Computed values

## lanthanum diarsenide in P2$_1$/c, No. 14, start: HSE06
GW (G0W0 from HSE06) results
theoretical bandgap energy: 0.6 eV

## CaNiZn in P$\bar{6}$2m, No. 189
DFT-r2SCAN results
E$_{form}$: -0.2 eV per atom

## ErAgTe$_2$ in P$\bar{4}$2$_1$m, No. 113
r2SCAN+rVV10 results
E$_{form}$: -1.1 eV per atom

## tetragonal yttrium oxyfluoride
DFT-HSE06 results
theoretical bandgap energy: 6.6 eV
experiment: YOF (R-3m): band gap 7.2 eV (powder)

## Zn$_5$Se$_4$S in R3m, No. 160
Boltzmann equation in r2SCAN results
Wigner coherence term as a fraction of the total lattice thermal conductivity at 300 K (r2SCAN, Boltzmann transport): 1.00 %
κ$_{ph}$ anisotropy ratio (max/min, 300 K, r2SCAN-BTE): 1.18
lattice thermal conductivity along the least conductive direction at 300 K (BTE, r2SCAN): 13.35 W/m·K
r2SCAN Boltzmann-equation mean phonon linewidth relative to frequency at 300 K: 1.30 %
avg. lattice thermal conductivity (LTC) at 300 K with the r2SCAN meta-GGA: 15.0 W/m·K

## Ba$_4$Sn$_2$Bi$_5$ in P2/m, No. 10
r2SCAN+rVV10 results
resistivity scaling figure of merit ρ$_0$ × λ: 27.5 10⁻¹⁶ Ω m²
ρλ along the best axis: 21.7 10⁻¹⁶ Ω m²
(ρλ)_max (worst axis): 45.8 10⁻¹⁶ Ω m²
transport spin polarisation P$_t$ (negative for minority spin): 0.00 %

## Mg$_2$SnGeN$_4$ in Pmn2$_1$, No. 31
DFT-r2SCAN results
mass density: 4.82 g/cm^3
E$_{hull}$ (compound itself excluded from the hull): 19 meV per atom
atomisation energy per atom: 4.31 eV per atom

## Cd$_5$Te$_4$S in I$\bar{4}$, No. 82, temperature: 600, bands: hse06, carriers: electrons, doping: 19
AMSET without the carriers' screening of phonons (r2SCAN's bands fitted to HSE06's, with spin-orbit coupling) results
electron mobility at 600 K (AMSET): 189 cm²/Vs
μ$_e$ (AMSET, 600 K, second-best axis): 191 cm²/Vs
Fröhlich scattering fraction for electrons in the impurity-free crystal at 600 K: 97 %
electron POP scattering rate at 600 K (undoped crystal): 72.2 per ps
AMSET-calculated mobility at 600 K for an electron concentration of 10¹⁹ cm⁻³: 141 cm²/Vs
σ (AMSET, n$_e$ = 10¹⁹ cm⁻³, T = 600 K): 226 S/cm

## CaAu$_2$ in Imma, No. 74
DFT-r2SCAN results
mass density: 10.76 g/cm^3
E$_{hull}$ (compound itself excluded from the hull): -25 meV per atom
atomisation energy per atom: 3.72 eV per atom
total density of states (TDOS) at E$_F$: 0.30 per eV per atom

## rubidium tellurate in P2$_1$/c, No. 14
G0W0 from r2SCAN, before the exciton results
theoretical G0W0 band gap without excitonic effects: 5.08 eV

## Rb$_5$CuI$_4$ in I4/mmm, No. 139
r2SCAN+rVV10 results
net spin moment: 0.0 μB/atom

## Sc2NbN3 in P-3m1
DFT-r2SCAN results
theoretical bandgap energy: 0.0 eV

## Hf2ZrC3 in P-3m1
DFT-r2SCAN results
r2SCAN-calculated λ × mean-squared phonon energy: 474 meV²
α²F-weighted log-average phonon energy from r2SCAN: 39.4 meV

## Mg$_2$CdSeS$_2$ in Cmc2$_1$, No. 36, (310) surface
DFT-r2SCAN results
γ$_{surf}$: 0.5 J m-2

## Hf$_2$ZrGaC in Cmcm, No. 63
DFT-r2SCAN results
G: 106 GPa
modulus of elasticity in tension: 257 GPa

## Ni$_4$Zn$_3$Si in P4/mmm, No. 123
DFT-r2SCAN results
mass density: 8.34 g/cm^3
E$_{hull}$ (compound itself excluded from the hull): 24 meV per atom
atomisation energy per atom: 3.79 eV per atom
total density of states (TDOS) at E$_F$: 0.36 per eV per atom

## RbCu$_3$Se$_2$ in C2/m, No. 12, (111) surface
DFT-r2SCAN results
ionisation energy: 3.7 eV

## K$_4$ZnAs$_2$ in R$\bar{3}$m, No. 166
r2SCAN+rVV10 results
maximum directional lattice thermal conductivity at 300 K from the Boltzmann transport equation with r2SCAN: 1.43 W/m·K

## Hf2PbC in P63/mmc
DFT-r2SCAN results
cell volume per atom: 18 A^3/atom

## Mg$_3$Ag in P6$_3$/mmc, No. 194
G0W0 from r2SCAN results
inelastic lifetime τ of 2 eV electrons in the G0W0 approximation: 11.4 fs
hot-electron inelastic mean free path at 2 eV calculated with G0W0: 11.5 nm
hot-electron inelastic mean free path at 5 eV calculated with G0W0: 2.1 nm
hot-hole lifetime at 2 eV (G0W0): 6.3 fs
G0W0 hole inelastic mean free path at 2 eV: 6.8 nm

## In$_5$As$_3$Se$_3$ in Pmm2, No. 25, (100) surface
r2SCAN+rVV10 results
γ$_{surf}$: 0.6 J m-2

## Cu₂MgSiTe₄ in I4̄2m
Boltzmann equation in r2SCAN results
Wigner coherence term as a fraction of the total lattice thermal conductivity at 300 K (r2SCAN, Boltzmann transport): 1.11 %
κ$_{ph}$ anisotropy ratio (max/min, 300 K, r2SCAN-BTE): 1.27
lattice thermal conductivity along the least conductive direction at 300 K (r2SCAN): 5.23 W/m·K
r2SCAN Boltzmann-equation mean phonon linewidth relative to frequency at 300 K: 1.23 %
average lattice thermal conductivity at 300 K from the Boltzmann transport equation with r2SCAN: 6.15 W/m·K

## Ca$_3$AlAs$_3$ in Pnma, No. 62
DFT-r2SCAN results
net spin moment: 0.0 μB/atom

## CaLaFeTaO$_6$ in Pc, No. 7
DFT-r2SCAN results
cell volume per atom: 12 A^3/atom